DFT results

At the PBE level, yttrium orthoaluminate [R32, no. 155] shows a lowest optical phonon frequency at Γ (imaginary shown as negative) of 123.7 cm⁻¹, an average ε_∞ of 3.928, a static refractive index n(0) averaged over directions of 1.982 and a signed birefringence (n_ε − n_ω) of -0.079. Measurements on YAlO3 (Pnma) find a refractive index of 1.96 and a size of the birefringence of 0.017 (single crystal, at 589 nm). Measurements on YAlO3 (orthorhombic distorted perovskite (Pbnm), Pnma) find an electronic permittivity of 3.625 (single crystal, along b, 300 K, spectroscopic ellipsometry).